Calculated properties

PET-OMAD-S+D3(BJ) (machine-learned potential) run on α-zinc phosphide (P4₂/nmc, #137), +2% equibiaxial strain in (100) finished: V/N = 17.7 Å3/atom [observed: unstrained Zn3P2 (P42/nmc): volume = 18.59 Å³/atom (diffraction)]
PW91 run on ZrWN₂ (P3̄m1, #164) finished: D(E) averaged from about 0.2 eV below to about 0.2 eV above EF = 0.278 states/eV per atom, average vF = 3.986 10⁵ m/s
r²SCAN+D3(BJ)-ATM run on MgHfSi₂O₇ (C2, #5), +1.2% equibiaxial strain in (010) finished: effective mass of electrons = 0.66 m_e
r²SCAN+D3(BJ)-ATM run on ZrNbCN (P4mm, #99), P4mm ordering, 17% unlike pairs finished: V/N = 11.7 Å3/atom
EAM (force field) run on face-centered cubic gold finished: bulk modulus B = 167 GPa [observed: bulk modulus = 173.2 GPa (fcc, 293 K)]
DFT (PBEsol) run on NbMoN₂ (P3̄m1, #164) finished: E_f = -0.93 eV/atom
DFT (PBEsol) run on cubic CuRh₂O₄ (remark: doubtful) finished: D(E) averaged from about 0.4 eV below to about 0.4 eV above EF = 0.643 states/eV per atom, spin polarization ratio near the Fermi energy = -27.71 %
PET-OMat-S (machine-learned potential) run on InCuSnBi (P3m1, #156) finished: V/N = 26.0 Å3/atom
PET-OMAD-S (machine-learned potential) run on potassium bifluoride (I4/mcm, #140), +1.2% equibiaxial strain in (110) finished: V/N = 13.6 Å3/atom [observed: unstrained KHF2 (I4/mcm): volume = 13.68 Å³/atom (diffraction)]
DFT (PBE) run on CuInIr₄O₈ (F4̄3m, #216), -1.2% [110] uniaxial strain finished: D(E) averaged from about 0.4 eV below to about 0.4 eV above EF = 0.308 states/eV per atom, total energy per atom referenced to zero strain = 0.529 meV/atom, uniaxial normal stress (compression negative) = -1.065 GPa
DFT (PBEsol) run on wurtzite-derived Zn₃WN₄, -3.6% equibiaxial strain in (100) finished: V/N = 11.7 Å3/atom
PET-MAD-S 1.6 (machine-learned potential) run on HfZr₃N₄ (P4/mmm, #123), +2.4% equibiaxial strain in (001) finished: total energy per atom referenced to zero strain = 21.24 meV/atom, mean in-plane stress (negative in compression) = 11.10 GPa
DFT (PBEsol) run on NaAgIBr (R3m, #160) finished: directionally averaged hole effective mass (harmonic mean) = 0.781 m_e
PET-OMAD-S+D3(BJ) (machine-learned potential) run on Al₄P₃As (R3m, #160), -1% [112̄0] uniaxial strain finished: total energy per atom referenced to zero strain = 0.756 meV/atom, uniaxial normal stress (compression negative) = -1.155 GPa
DFT (PBEsol) run on SnSi₃O₈ (Imm2, #44) finished: crystallographic density Dx = 5.122 g cm⁻³, average nearest-neighbor distance = 1.795 Å, lattice parameter a = 6.171 Å, b = 6.188 Å, unit-cell edge length c = 11.24 Å
r²SCAN+rVV10 run on TaW₂ReSe₈ (Pmm2, #25), +1.6% [001] uniaxial strain finished: magnetic moment = 0.03 μB per atom
PET-OMat-S (machine-learned potential) run on GaAl₃N₄ (Cm, #8), P3m1 site ordering finished: E − E(Pm order, 38% unlike pairs) = 1.684 meV/atom
WC run on Ni₂CoSn (F4̄3m, #216) (remark: not the ground state) finished: E_f = 0.02 eV/atom
DFT (PBE) run on CaCu5-type YCo₅, -0.5% equibiaxial strain in (101̄0) finished: unit-cell edge length c = 3.925 Å, crystallographic density Dx = 7.760 g cm⁻³, average nearest-neighbor distance = 2.489 Å, minimum first-shell coordination distance d_min of Y = 2.834 Å, longest Y bond length in the first coordination shell = 3.150 Å, out-of-plane strain normal to (101̄0) = 0.572 % [observed: unstrained YCo5 (hexagonal, P6/mmm): density = 7.59 g/cm³; unstrained YCo5 (CaCu5-type hexagonal, P6/mmm): a = 4.945, c = 3.968 Å (powder, 290 K, neutron diffraction)]
MACE-MPA-0 (machine-learned potential) run on LiCdPO₄ (I4̄, #82) finished: stiffness matrix element C44 = 28.12 GPa, Poisson's ratio (Hill) = 0.324, longitudinal sound velocity vl (polycrystalline) = 4.796 km s⁻¹, polycrystalline shear wave velocity = 2.446 km s⁻¹, Debye temperature from elastic constants = 340.0 K
r²SCAN+rVV10 run on NaLi₂Sc₃N₃Cl₃ (Cm, #8), +2.4% equibiaxial strain in (010) finished: calculated min. direct gap = 3.874 eV
HSE06@PBE run on SnSi₂O₆ (C2, #5), +2% strain along [001], no Poisson relaxation finished: calculated min. direct gap = 5.389 eV
DFT (PBEsol) run on Si₄C₃Ge (Cm, #8), -4.5% strain along [100], no Poisson relaxation finished: D(E) averaged from about 0.2 eV below to about 0.2 eV above EF = 0.138 states/eV per atom, uniaxial normal stress (compression negative) = -16.76 GPa
BLYP run on MgZn₅S₆ (R3, #146) finished: E_f = -1.04 eV/atom
LDA (VWN) run on MoSeTe (P3m1, #156), +1.5% equibiaxial strain in (0001) finished: calculated energy gap = 0.35 eV
LDA (VWN) run on Al₂Se₂Te (R3m, #160) finished: D(E) averaged from about 0.2 eV below to about 0.2 eV above EF = 0.212 states/eV per atom
PBE+U run on Li3Ni4SnO8 (P-1) finished: lattice parameter a = 5.973 Å, b = 5.980 Å, unit-cell edge length c = 5.993 Å
PBE+U run on NaMnSi₂O₆ (C2/c, #15) finished: max. atomic spin moment ms = 3.860 Bohr magnetons
PBE0@PBE run on Mg₅HgS₆ (P3m1, #156) finished: calculated min. direct gap = 3.059 eV
DFT (PBE) run on ScInGa₂O₆ (R3, #146) finished: bulk modulus B = 177 GPa
r²SCAN+D4 run on InGa3TeSe3 (P3m1), at 6 GPa finished: V/N = 23.8 Å3/atom
PET-OMat-S (machine-learned potential) run on Ba2SiVS6 (P-3m1) finished: stiffness matrix element C11 = 80.72 GPa, stiffness matrix element C12 = 30.04 GPa, stiffness matrix element C13 = 14.52 GPa, stiffness matrix element C33 = 95.46 GPa, stiffness matrix element C44 = -6.58 GPa